DFT results

Calculations on substitutional boron in carbon (Fd-3m) (sublattice concentration 1/32) with WC yield a calculated widest gap in the density of states around E<sub>F</sub> of 3.893 eV and a calculated gap between the highest occupied and lowest unoccupied levels of 0.000 eV. As measured, undoped C (diamond, Fd-3m) has a band gap of 5.3 eV (300 K).

With HSE06+D3(BJ), we obtain for lithium nitride hydride (C2/c) a calculated widest gap in the density of states around E<sub>F</sub> of 3.037 eV and a calculated gap between the highest occupied and lowest unoccupied levels of 3.037 eV.

Calculations on the neutral hydrogen interstitial in ZrSn<sub>3</sub>S<sub>8</sub> (C2/m) (24 atoms per supercell) with PBE+D3(BJ) yield a calculated widest gap in the density of states around E<sub>F</sub> of 0.328 eV and a calculated gap between the highest occupied and lowest unoccupied levels of 0.000 eV.

Calculations on arsenic substituting for sulfur (site 3 of 3) in Sn<sub>2</sub>S<sub>3</sub>Se (P3m1) (sublattice concentration 1/12) with r2SCANh (remark: doubtful: the k-mesh, or the interpolation on it, may be too coarse) yield a calculated widest gap in the density of states around E<sub>F</sub> of 0.435 eV, a calculated gap between the highest occupied and lowest unoccupied levels of 0.435 eV, a total spin moment per cell of 1 Bohr magnetons and a max. atomic spin moment m<sub>s</sub> of 0.247 Bohr magnetons.

Calculations on bismuth selenide iodide (Pnma) with HSE06@PBE yield a calculated widest gap in the density of states around E<sub>F</sub> of 2.212 eV and a calculated gap between the highest occupied and lowest unoccupied levels of 2.212 eV. In the lab, it shows a band gap of 1.32 eV (SbSI type).

With DFT (LDA), we obtain for tungsten substituting for molybdenum in molybdic oxide-II (sublattice concentration 1/8) a calculated widest gap in the density of states around E<sub>F</sub> of 1.584 eV and a calculated gap between the highest occupied and lowest unoccupied levels of 1.584 eV. In the lab, undoped MoO3 (Pnma) shows a band gap of 2.9 eV.

With revPBE+D3(BJ), we obtain for the neutral carbon interstitial in rutile-type silicon(IV) oxide (24 atoms per supercell) a calculated widest gap in the density of states around E<sub>F</sub> of 2.314 eV and a calculated gap between the highest occupied and lowest unoccupied levels of 2.314 eV. In the lab, undoped SiO2 (P42/mnm) shows an optical gap of 8.75 eV (single crystal, 290 K, optical absorption threshold).

With DFT (LDA), we obtain for the neutral lithium vacancy (6-fold site) in α-trilithium nitride (32 atoms per supercell) a calculated widest gap in the density of states around E<sub>F</sub> of 1.166 eV and a calculated gap between the highest occupied and lowest unoccupied levels of 0.000 eV. Experimentally, undoped Li3N (hexagonal alpha-Li3N, P6/mmm) has a band gap of 2.18 eV (single crystal, optical measurement).

Calculations on diantimony pentoxide (Cmcm) with r2SCAN+D4 yield a calculated widest gap in the density of states around E<sub>F</sub> of 0.831 eV and a calculated gap between the highest occupied and lowest unoccupied levels of 0.831 eV. When Sb2O5 (phase not stated) is measured, the band gap is 3.0 eV (anodic passive film on the metal).

With DFT-PBEsol, we obtain for 2H-WSe2 (P63/mmc) a calculated widest gap in the density of states around E<sub>F</sub> of 0.958 eV and a calculated gap between the highest occupied and lowest unoccupied levels of 0.958 eV. Measurements on WSe2 (P63/mmc) find a band gap of 1.2 eV (2H, bulk, indirect).

Calculations on a neutral Hg-on-Cd antisite (site 2 of 4) in Cd4HgSe2Te3 (Imm2) (30-atom cell) with DFT-r2SCAN yield a calculated widest gap in the density of states around E<sub>F</sub> of 0.465 eV and a calculated gap between the highest occupied and lowest unoccupied levels of 0.465 eV.

With DFT-PBEsol, we obtain for Ba3NiTa2O9 (P-3m1) (remark: doubtful) a calculated widest gap in the density of states around E<sub>F</sub> of 1.449 eV and a calculated gap between the highest occupied and lowest unoccupied levels of 1.449 eV.

Calculations on Br substituting for Se (site 1 of 4) in Cd3SSe2 (P3m1) (8.33% Br) with PBEsol+D3 yield a calculated widest gap in the density of states around E<sub>F</sub> of 0.512 eV and a calculated gap between the highest occupied and lowest unoccupied levels of 0.000 eV.

Calculations on fluorine substituting for oxygen (site 3 of 3) in β-gallia (sublattice concentration 1/18) with PBE+D3 yield a calculated widest gap in the density of states around E<sub>F</sub> of 2.046 eV and a calculated gap between the highest occupied and lowest unoccupied levels of 0.000 eV. In experiments on undoped Ga2O3 (C2/m), the band gap is 4.9 eV (bulk).

With DFT-PBE, we obtain for a neutral tellurium self-interstitial in CdZnTe<sub>2</sub> (P3m1) (36 atoms per supercell) a calculated widest gap in the density of states around E<sub>F</sub> of 0.457 eV and a calculated gap between the highest occupied and lowest unoccupied levels of 0.457 eV.

With WC, we obtain for a neutral Mg vacancy (4-fold site) in Mg3H2Cl4 (I4/mmm) (36-atom cell) a calculated widest gap in the density of states around E<sub>F</sub> of 3.699 eV and a calculated gap between the highest occupied and lowest unoccupied levels of 0.000 eV.

Calculations on carbon substituting for nitrogen (next to 2 Ge) in NaLiGe<sub>2</sub>Si<sub>2</sub>N<sub>6</sub> (Cm) (8.33% C doping) with DFT-PBE yield a calculated widest gap in the density of states around E<sub>F</sub> of 2.094 eV and a calculated gap between the highest occupied and lowest unoccupied levels of 0.950 eV.

With HSEsol, we obtain for SnGe<sub>3</sub>Si<sub>2</sub>N<sub>8</sub> (Pm) a calculated widest gap in the density of states around E<sub>F</sub> of 3.473 eV and a calculated gap between the highest occupied and lowest unoccupied levels of 3.473 eV.

Calculations on nitrogen substituting for oxygen in hexagonal dilithium peroxide (P6<sub>3</sub>/mmc) (sublattice concentration 1/16) with HSEsol yield a calculated widest gap in the density of states around E<sub>F</sub> of 1.557 eV, a calculated gap between the highest occupied and lowest unoccupied levels of 0.000 eV, a total spin moment per cell of 1 Bohr magnetons and a max. atomic spin moment m<sub>s</sub> of 0.499 Bohr magnetons. Measurements on undoped LiO (P63/mmc) find an optical gap of 3.0 eV (powder, 295 K, UV/Vis diffuse reflectance).

Calculations on silicon substituting for nitrogen in nitrate of soda (R32) (sublattice concentration 1/9) with PBE0 yield a calculated widest gap in the density of states around E<sub>F</sub> of 3.740 eV, a calculated gap between the highest occupied and lowest unoccupied levels of 1.613 eV, a total spin moment per cell of 1 Bohr magnetons and a max. atomic spin moment m<sub>s</sub> of 0.302 Bohr magnetons.

Calculations on the neutral cesium vacancy in Cs<sub>2</sub>LiIrC<sub>6</sub>N<sub>6</sub> (Fm-3m) (32 atoms per supercell) with DFT-PBEsol yield a calculated widest gap in the density of states around E<sub>F</sub> of 5.475 eV and a calculated gap between the highest occupied and lowest unoccupied levels of 0.000 eV.

Calculations on arsenic substituting for selenium in Zn<sub>2</sub>SeTe (R3m) (sublattice concentration 1/7) with DFT (LDA) yield a calculated widest gap in the density of states around E<sub>F</sub> of 0.544 eV and a calculated gap between the highest occupied and lowest unoccupied levels of 0.000 eV. When undoped ZnSe0.5Te0.5 (alloy, F-43m) is measured, the band gap is 2.3 eV.

With revPBE, we obtain for chlorine substituting for oxygen (next to 2 Ti) in orthorhombic barium titanium oxide (16.7% Cl doping) a calculated widest gap in the density of states around E<sub>F</sub> of 1.664 eV and a calculated gap between the highest occupied and lowest unoccupied levels of 0.000 eV. Measurements on BaTiO3 (P4mm) find a band gap of 3.3 eV (n-type).

Calculations on CsCl (Cmmm) (under -3% of biaxial strain in the (110) plane) with r2SCAN+rVV10 yield a calculated widest gap in the density of states around E<sub>F</sub> of 5.532 eV and a calculated gap between the highest occupied and lowest unoccupied levels of 5.532 eV. As measured, unstrained CsCl (Pm-3m) has a band gap of 8.2 eV.

With PBEsol0, we obtain for C substituting for N (next to 4 Al) in InAlN2 (P3m1) (6.25% C) (remark: doubtful) a calculated widest gap in the density of states around E<sub>F</sub> of 1.582 eV and a total spin moment per cell of 1 Bohr magnetons. As measured, Al0.5In0.5N (alloy, wurtzite, P63mc) has an optical gap of 2.56 eV (film, sputtered on sapphire, degenerate n-type 10^20-10^21 cm-3, Burstein-Moss shifted).

With DFT (LDA), we obtain for tungsten substituting for molybdenum in 2H-molybdenum(IV) sulfide (P6<sub>3</sub>/mmc) (biaxial ε<sub>∥</sub> = +2.4% on (0001), doping level 1/8) a calculated widest gap in the density of states around E<sub>F</sub> of 0.554 eV and a calculated gap between the highest occupied and lowest unoccupied levels of 0.554 eV.

Calculations on aluminum trichloride (C2/m) (at a (001) biaxial strain of -1.5%) with PBE+D3(BJ) yield a calculated widest gap in the density of states around E<sub>F</sub> of 5.141 eV and a calculated gap between the highest occupied and lowest unoccupied levels of 5.141 eV.

With PW91, we obtain for BaPdF<sub>4</sub> (I4/mcm) a calculated widest gap in the density of states around E<sub>F</sub> of 2.500 eV and a calculated gap between the highest occupied and lowest unoccupied levels of 1.169 eV.

Calculations on the neutral gallium vacancy in gallium monophosphide (R-3m) (28 atoms per supercell) with DFT-r2SCAN yield a calculated widest gap in the density of states around E<sub>F</sub> of 0.465 eV and a calculated gap between the highest occupied and lowest unoccupied levels of 0.000 eV. Experiment gives undoped GaP (phase not stated) a band gap of 2.26 eV (indirect, approximate).

Calculations on the neutral aluminum vacancy (4-fold site) in theta-aluminium oxide (30 atoms per supercell) with DFT-PBEsol yield a calculated widest gap in the density of states around E<sub>F</sub> of 4.373 eV and a calculated gap between the highest occupied and lowest unoccupied levels of 0.121 eV. Experimentally, undoped Al2O3 (θ, C2/m) has a band gap of 7.4 eV.

With DFT-r2SCAN, we obtain for antimony substituting for bismuth in CaMg<sub>2</sub>Bi<sub>2</sub> (P-3m1) (sublattice concentration 1/12) a calculated widest gap in the density of states around E<sub>F</sub> of 1.116 eV and a calculated gap between the highest occupied and lowest unoccupied levels of 1.116 eV.

With DFT-PBE, we obtain for a neutral indium self-interstitial in InScS<sub>3</sub> (P6<sub>3</sub>/mmc) (30 atoms per supercell) a calculated widest gap in the density of states around E<sub>F</sub> of 0.464 eV and a calculated gap between the highest occupied and lowest unoccupied levels of 0.000 eV.